At the HISS+SOC level, CGaNb2 MAX phase (space group No. 194) (+1% uniaxial strain along [0001]) shows a volume per atom of 14.2 A^3/atom. According to TM, TaRhCoZn (space group F-43m) (+2.4% biaxial strain in the (110) plane) has a N(E) within ~0.2 eV of EF of 0.410 states/eV per atom, a mean magnitude of the group velocity on the Fermi surface of 2.863 10⁵ m/s, a spin polarization ratio near the Fermi energy of 88.48 % and a maximum site-projected spin moment of 0.975 μ_B. At the DFT (PBEsol) level, LaNiAs2 (space group P4/nmm) (-1% biaxial strain in the (001) plane) shows a volume per atom of 19.6 A^3/atom. At the SOGGA level, Hg4Zn2S3Te3 (space group P3m1) (at 3 GPa) shows a volume per atom of 26.0 A^3/atom. According to DFT (r2SCAN), AlB4N3P2 (space group No. 160) has an electron effective mass m* of 0.42 m0. In experiments on unstrained HgS (P3221), the volume is 23.55 Å³/atom (diffraction). At the DFT-LDA level, cinnabar (HgS) (space group No. 154) (+0.75% biaxial strain in the (11-20) plane) shows a volume per atom of 21.4 A^3/atom. According to DFT-LDA, L12 TiCo3 (space group Pm-3m) (+3% biaxial strain in the (110) plane) has a N(E) within ~0.2 eV of EF of 1.440 states/eV per atom, a mean magnitude of the group velocity on the Fermi surface of 2.321 10⁵ m/s, a spin polarization ratio near the Fermi energy of -10.83 % and a maximum site-projected spin moment of 0.150 μ_B. According to SOGGA, S2Se4Sn3Te2Ti (space group No. 156) (on the lattice of TiMo3S2Se4Te2) has a N(E) within ~0.4 eV of EF of 0.620 states/eV per atom. At the DFT-LDA level, Ba2SrSn3O9 (space group Cmmm) shows a calculated band gap of 0.91 eV. At the PET-OMat-S (machine-learned potential) level, Ag3As2Na3 (space group No. 166) shows an elastic stiffness constant C44 of 9.15 GPa, a VRH Poisson's ratio of 0.353, a longitudinal sound velocity vl (polycrystalline) of 3.001 km s⁻¹, an aggregate shear-wave velocity VS of 1.431 km s⁻¹ and a ΘD (elastic) of 166.3 K. According to hybrid DFT (HSE06), C3N3Ta4V2 (space group No. 156) has a N(E) within ~0.4 eV of EF of 0.450 states/eV per atom. According to BLYP, ordered Zn0.5Cd0.5Se0.25Te0.75 (space group No. 38) has a hole effective mass mh* harmonically averaged over directions of 0.136 m0. At the hybrid DFT (HSE06) level, Ir3Te2 (space group No. 155) (on the lattice of Pt3Te2) shows a calculated band gap of 0.00 eV. At the DFT (PBEsol) level, Al4IrRh3 (space group No. 123) (+2% biaxial strain in the (110) plane) shows a N(E) within ~0.2 eV of EF of 0.340 states/eV per atom, a ΔE vs. the undeformed cell of 12.50 meV atom⁻¹ and an avg. in-plane stress (+ = tension) of 7.152 GPa. At the DFT (PBEsol) level, I6MgNaSc (space group No. 149) shows a Voigt–Reuss–Hill shear modulus of 7.55 GPa, a VRH Young's modulus of 19.58 GPa, an elastic stiffness constant C11 of 33.38 GPa, an elastic stiffness constant C12 of 14.33 GPa and an elastic stiffness constant C13 of 9.03 GPa. At the MACE-MPA-0 (machine-learned potential) level, NV3 (space group No. 187) shows an E_form of -0.46 eV per atom.